Computed values

According to GGA-PBE, C1 Ge2 O1 S1 (No. 9) (-0.75% biaxial strain in the (001) plane) has an a-axis lattice constant of 9.690 Å, a unit-cell edge length b of 6.450 Å, a cell length c of 5.750 Å, a D_calc of 3.798 g/cc, an average nearest-neighbor distance of 1.917 Å and a shortest bond length from C to its first coordination sphere of 1.863 Å.
According to rSCAN, C3 Nb1 W2 (No. 194) (remark: doubtful) has a density of states N(E) averaged over approximately EF ± 0.4 eV of 0.288 states/eV per atom.
At the PET-OMAD-S (machine-learned potential) level, alpha-trilithium antimonide shows a cell volume per atom of 19.2 Å³/atom. When it is measured, the volume is 19.88 Å³/atom (diffraction).
At the GGA-PBE level, Al8 Ni7 Sc6 Zn8 (No. 225) shows a calculated Eg sampled on the k-grid (possibly larger than the full-zone gap, set to 0 when less than 0.1 eV) of 0.00 eV.
According to r2SCAN+rVV10, C1 Ge1 Si2 (No. 25) has a cell volume per atom of 15.4 Å³/atom.
According to PET-OMat-S (machine-learned potential), Cr1 F12 Hf1 Zr2 (No. 166) (remark: without LO-TO splitting) has a top zone-centre optical mode of 566 cm⁻¹.
According to PW91, Ag1 Al2 Ni1 (No. 160) (+3% biaxial strain in the (0001) plane, other dimensions held) has a calculated bandgap of 0.00 eV.
At the GGA-PBEsol level, Mo1 Nb1 Si6 Ta1 (No. 17) (P2221 order with 0% unlike pairs) shows a calculated bandgap of 0.00 eV.
According to r²SCAN, a 2D form of Sb2 Se2 Te1 (-1.5% biaxial strain in its plane) has an IP of 5.55 eV.
According to HSE06@PBE, MgInAlO4 (Imma) (+2% uniaxial strain along [001], other dimensions held) has a calculated bandgap of 4.18 eV.
At the r²SCAN level, Ta2Nb2AsP3 (Pmm2) (+2.4% uniaxial strain along [100], other dimensions held) (remark: doubtful: the k-mesh, or the interpolation on it, may be too coarse) shows a density of states N(E) averaged over approximately EF ± 0.2 eV of 0.111 states/eV per atom.
At the GGA-PBE level, ordered Ge0.25Si0.75 (No. 156) (+2% biaxial strain in the (10-10) plane) (remark: without LO-TO splitting) shows a top zone-centre optical mode of 472 cm⁻¹. Experiment gives Ge0.25Si0.75 (diamond-type random alloy, Fd-3m) a highest zone-centre phonon of 502 cm⁻¹ (film, 300 K, Raman scattering).